hybrid DFT (HSE06) predicts that NaCrS2 [P-3m1] (on the lattice of NaRhS2) has a total magnetic moment per atom of 0.75 Bohr magnetons per atom. hybrid DFT (HSE06) gives Ni2 O6 Sn1 Zr1 [R3, no. 146] (spins ferromagnetic) a total magnetic moment per atom of 0.40 Bohr magnetons per atom. HSE03 gives FeN [I4/mmm] a total magnetic moment per atom of 0.00 Bohr magnetons per atom. MS-PBEl predicts that Co1 Pt3 [Pm-3m, no. 221] has a total magnetic moment per atom of 0.77 Bohr magnetons per atom. Measurements on it find a saturation moment per atom of 0.61 μB. r2SCAN+SOC predicts that Mn1 Mo2 [I4/mmm, no. 139] (remark: not the ground state) has a total magnetic moment per atom of 0.75 Bohr magnetons per atom. hybrid DFT (HSE06) gives Cr1 Zn3 [I4/mmm, no. 139] (spins alternating (100) planes) a total magnetic moment per atom of 0.00 Bohr magnetons per atom. DFT-LDA predicts that MnIrCoSn [F-43m] (+2% uniaxial strain along [110]) has a total magnetic moment per atom of 1.25 Bohr magnetons per atom. DFT (r2SCAN) predicts that Fe1 Ni3 S4 [P-43m, no. 215] (+3% biaxial strain in the (001) plane) has a total magnetic moment per atom of 0.04 Bohr magnetons per atom. r2SCAN+rVV10 gives CrPd2O6 [C2/m] (spins alternating (001) planes) a total magnetic moment per atom of 0.00 Bohr magnetons per atom. DFT-LDA predicts that Co1 Cu2 [P-3m1, no. 164] has a total magnetic moment per atom of 0.47 Bohr magnetons per atom. hybrid DFT (HSE06) predicts that Fe2Ni3Pd4 [C2/m] has a total magnetic moment per atom of 1.19 Bohr magnetons per atom. DFT (PBEsol) predicts that Fe2 Mn1 Ni5 Pt2 [P4/mmm, no. 123] has a total magnetic moment per atom of 1.17 Bohr magnetons per atom. DFT (PBEsol) predicts that Ge1 Mn2 Rh3 [P63/mmc, no. 194] (remark: not the ground state) has a total magnetic moment per atom of 1.42 Bohr magnetons per atom. hybrid DFT (HSE06) gives Co1 Ni1 Pt1 [P3m1, no. 156] a total magnetic moment per atom of 1.03 Bohr magnetons per atom. rVV10 predicts that Pt2 U1 [Cmcm, no. 63] has a total magnetic moment per atom of 0.42 Bohr magnetons per atom. DFT (r2SCAN) predicts that Al2 Mn1 V1 [P4/mmm, no. 123] (-3% biaxial strain in the (001) plane) has a total magnetic moment per atom of 0.82 Bohr magnetons per atom. DFT (r2SCAN) predicts that MnCo2Ir2ZnGa2 [P4mm] has a total magnetic moment per atom of 0.66 Bohr magnetons per atom. DFT-LDA gives B1 Fe2 [I4/mcm, no. 140] (spins parallel) a total magnetic moment per atom of 0.84 Bohr magnetons per atom. In experiments on B1 Fe2 (I4/mcm), the saturation moment per atom is 1.27 μB (0 K, absolute saturation). hybrid DFT (HSE06) gives Mn4 S1 Se3 [Amm2, no. 38] (remark: not the ground state) a total magnetic moment per atom of 2.50 Bohr magnetons per atom. hybrid DFT (HSE06) gives Cr1 F4 Pb1 [C2/m, no. 12] a total magnetic moment per atom of 0.67 Bohr magnetons per atom. PBEsol+SOC gives Cr1 F6 In1 [R-3, no. 148] a total magnetic moment per atom of 0.37 Bohr magnetons per atom. DFT (PBEsol) gives Fe1 In1 Rh2 [P4/mmm, no. 123] (P4/mmm order with 67% unlike pairs) a total magnetic moment per atom of 1.04 Bohr magnetons per atom. DFT (r2SCAN) predicts that Al1 Fe3 [I4/mmm, no. 139] (spins ferromagnetic) has a total magnetic moment per atom of 1.74 Bohr magnetons per atom. Experiment gives Al1 Fe3 (Fm-3m) a saturation moment per atom of 1.3 μB. DFT (r2SCAN) predicts that Co1 Pt2 W1 [I4/mmm, no. 139] (spins alternating (001) planes) has a total magnetic moment per atom of 0.00 Bohr magnetons per atom.